{"compound": "hcp yttrium", "system": "+1.5% (0001) biaxial strain, out-of-plane dimension fixed", "method": "DFT-r2SCAN", "resistivity at 300 K [μΩ cm]": 56.4, "measured": "unstrained Y (P63/mmc): resistivity 57 μΩ cm (298 K)"}
{"compound": "TiAl3-type TaGa3", "method": "DFT-PBEsol", "resistivity at 300 K [μΩ cm]": 27.6}
{"compound": "MoSi2-type Ti2Pd", "space_group": "I4/mmm", "method": "DFT-r2SCAN", "resistivity at 300 K [μΩ cm]": 15.4}
{"compound": "Ti (titanium)", "space_group": "Fm-3m", "system": "(111) plane strained biaxially by +0.8%", "method": "DFT-r2SCAN", "resistivity at 300 K [μΩ cm]": 41.5, "measured": "unstrained Ti (P63/mmc): resistivity 42 μΩ cm (293 K, handbook value)"}
{"compound": "PtCoO2 (platinum cobalt oxide)", "space_group": "R-3m", "method": "DFT-PBEsol", "remark": "doubtful", "resistivity at 300 K [μΩ cm]": 3.9, "measured": "resistivity 1.8 μΩ cm (delafossite 3R, single crystal, in the basal plane, 295 K, electrical transport)"}
{"compound": "Ta2RhAl5", "space_group": "P4/mmm", "system": "on the lattice of W2RhAl5", "method": "DFT-PBEsol", "resistivity at 300 K [μΩ cm]": 42.6}
{"compound": "AlB2-type titanium diboride", "system": "under 4.5 GPa", "method": "DFT-r2SCAN", "resistivity at 300 K [μΩ cm]": 6.5, "measured": "TiB2 (P6/mmm) at ambient pressure: resistivity 7 μΩ cm"}
{"compound": "cubic zirconium nitride", "system": "(001) plane strained biaxially by +1.2%", "method": "DFT-PBEsol", "resistivity at 300 K [μΩ cm]": 12.3, "measured": "unstrained ZrN (cubic, Fm-3m): resistivity 21.1 μΩ cm"}
{"compound": "Mo-W compound MoW2", "space_group": "P-3m1", "system": "cell parameters taken from TiW2", "method": "DFT-PBEsol", "resistivity at 300 K [μΩ cm]": 5.3}
{"compound": "Ag-Cu-Al compound AgCu2Al", "space_group": "P-3m1", "method": "DFT-PBEsol", "resistivity at 300 K [μΩ cm]": 5.8}
{"compound": "B2 TiRu", "space_group": "Pm-3m", "system": "(110) plane strained biaxially by +3%", "method": "DFT-PBEsol", "resistivity at 300 K [μΩ cm]": 6.1}
{"compound": "B2 CoGa", "method": "DFT-PBEsol", "resistivity at 300 K [μΩ cm]": 7.5}